Computed values

When AuCuTlRbI4 [C2] (+1% axial strain along [100] at fixed cross-section) is calculated with HSE06, the softest optical mode frequency at q = 0 (negative if unstable) is 18.76 1/cm.

We ran LDA on α-PbO (under biaxial strain of +3% in the (110) plane) and found that its calculated minimum direct band gap is 2.062 eV. When unstrained PbO (P4/nmm) is measured, the smallest direct gap is 2.84 eV (300 K, optical absorption).

When Ir4P4TeS3 [R3] is calculated with PET-OMat-S (machine-learned potential), the bulk elastic modulus is 175 GPa.

When Zn3Cd2MgO6 [P3m1] is calculated with r2SCAN+D3(BJ)-ATM, the effective mass of electrons is 0.16 m_e.

When Bi4As2Se3 [P-3m1] (-1% uniaxial strain along [1-100]) is calculated with SevenNet-l3i5+D3(BJ) (machine-learned potential), the softest optical mode frequency at q = 0 (negative if unstable) is 29.27 1/cm.

When CuPdTiY [F-43m] is calculated with r2SCAN, the enthalpy of formation is -0.30 eV per atom.

We ran r2SCAN on CaIn2As2 [R-3m] and found that its single-crystal elastic constant C33 is 97.91 GPa, its single-crystal elastic constant C44 is 30.50 GPa, its Poisson's ratio (Hill) is 0.239, its longitudinal wave velocity of the polycrystalline aggregate is 4.342 km/s, its shear sound speed (polycrystalline) is 2.543 km/s and its Debye temperature (elastic) is 280.0 K.

When Mo2VP3 [R32] is calculated with PET-OMAD-S (machine-learned potential), the volume per atom is 13.7 Å³ per atom.

We ran optB88-vdW on Rb2CaThO4 [P2/m] and found that its volume per atom is 18.4 Å³ per atom.

We ran MACE-MPA-0 (machine-learned potential) on Zn2Mg2SeTe3 [Cm] and found that its bulk elastic modulus is 42 GPa.

When Al3W [P4/mmm] is calculated with WC (remark: doubtful), the DOS within ~0.2 eV of EF is 0.493 states/eV per atom and the mean Fermi speed is 5.924 10⁵ m/s.

When AlNiSb [F-43m] is calculated with LDA, the bulk elastic modulus is 121 GPa.

We ran r2SCAN on GaHfS [P4/nmm] and found that its out-of-plane (c-axis) ρλ product is 86.83 10⁻¹⁶ Ω m².

When zinc-blende GaSb [F-43m] is calculated with GW (G0W0 from r2SCAN), the calculated energy band gap is 0.86 eV. In the lab, it shows a band gap of 0.72 eV (zinc blende, 300 K, optical absorption).

When In2Cu [Fm-3m] is calculated with HSE06, the DOS within ~0.2 eV of EF is 0.295 states/eV per atom and the mean Fermi speed is 15.08 10⁵ m/s.

We ran PBEsol on Co5As [Cmmm] and found that its crystal density is 9.526 g/cm³, its average nearest-neighbor distance ⟨dNN⟩ is 2.415 angstrom, its unit-cell parameter a is 3.496 angstrom, its lattice parameter b is 10.63 angstrom, its c-axis length is 3.467 angstrom and its d_avg (Co site to first-shell neighbours) is 2.592 angstrom.